Crystal & Space group & Case & Method & Remark & Result & measured \\
\hline
rhombohedral Ge3Pt5Si2Ti5 & R3m & +2.4% biaxial strain in the (0001) plane & DFT-PBEsol & - & atomic volume 17.5 Å³/atom & - \\
tetragonal Cl6K2Sn & - & - & DFT-PBEsol & - & a-axis lattice constant 6.914 Å; unit-cell parameter c 10.26 Å; crystallographic density D_x 2.774 g/cm3; avg. NN distance r_NN 2.621 Å; smallest separation between any tin atom and another atom 2.439 Å & a = 7.058, c = 9.978 Å (diffraction); Cl6K2Sn (cubic, Fm-3m): density = 2.71 g/cm³ \\
rhombohedral Ga2InO6Sc & R3 & - & MACE-MPA-0 (machine-learned potential) & without LO-TO splitting & maximum zone-center phonon frequency (no LO-TO splitting) 626 cm^-1 & - \\
WMoO6 & Imma & at 2 GPa & HSE06@PBE & - & calculated E_g^dir 1.810 eV & - \\
tetragonal Au2O4Zn & I4_1/amd & - & revPBE+D3(BJ) & - & calculated E_g^dir 1.117 eV & - \\
ScAlO3 & R-3 & - & GW (G0W0@PBE) & - & calculated bandgap 7.17 eV & - \\
ScInAlN3 & C2/m & -1.2% biaxial strain in the (100) plane & SevenNet-l3i5 (machine-learned potential) & - & energy difference ΔE with respect to the unstrained lattice 3.091 meV per atom; average in-plane normal stress (+ tensile, − compressive) -3.749 GPa & - \\
monoclinic Si4VW & C2/m & +2% biaxial strain in the (001) plane & MACE-MPA-0 (machine-learned potential) & - & energy difference ΔE with respect to the unstrained lattice 15.59 meV per atom; average in-plane normal stress (+ tensile, − compressive) 9.254 GPa & - \\
GaAl2AsSb2 & Imm2 & - & DFT-PBEsol & - & hole effective mass m_h* harmonically averaged over directions 0.123 mₑ; Voigt–Reuss–Hill shear modulus 32.07 GPa; isotropic Young's modulus in the Voigt–Reuss–Hill (VRH) scheme 81.20 GPa; isotropic Poisson ratio (VRH) 0.266; Vickers hardness (empirical model) 4.843 GPa & - \\
tetragonal AlGaSb2 & P-4m2 & - & MACE-MPA-0+D3(BJ) (machine-learned potential) & - & bulk modulus 58 GPa & - \\
trigonal Cu2GaO4Sc & P-3m1 & - & MACE-MPA-0 (machine-learned potential) & - & Voigt–Reuss–Hill shear modulus 45.51 GPa; isotropic Young's modulus in the Voigt–Reuss–Hill (VRH) scheme 122.3 GPa; elastic stiffness c11 184.9 GPa; elastic stiffness c12 76.51 GPa; elastic stiffness c13 89.40 GPa; elastic stiffness c33 347.1 GPa & - \\
HfPtS4 & P2/m & +2% biaxial strain in the (100) plane, other dimensions held & PET-MAD-S 1.6+D3(BJ) (machine-learned potential) & - & energy difference ΔE with respect to the unstrained lattice 7.613 meV per atom; average in-plane normal stress (+ tensile, − compressive) 2.869 GPa & - \\
cubic Cs2F6InRb & Fm-3m & -3% uniaxial strain along [111] & r2SCANh & - & calculated bandgap 7.34 eV & - \\
rhombohedral NbSSe & R3m & on the lattice of MoSSe & PBE+D3(BJ) & - & avg. NN distance r_NN 2.478 Å; ⟨d⟩ from the Nb site to its 6 NNs 2.501 Å & - \\
GeSiO4 & I41md & +2.25% uniaxial strain along [001] & rigid-ion Morse (force field) & - & energy difference ΔE with respect to the unstrained lattice 5.806 meV per atom; uniaxial normal stress (compression negative) 8.979 GPa & - \\
cubic SmTe & Fm-3m & - & PET-OMat-S (machine-learned potential) & - & formation energy from the elements -1.40 eV atom⁻¹ & - \\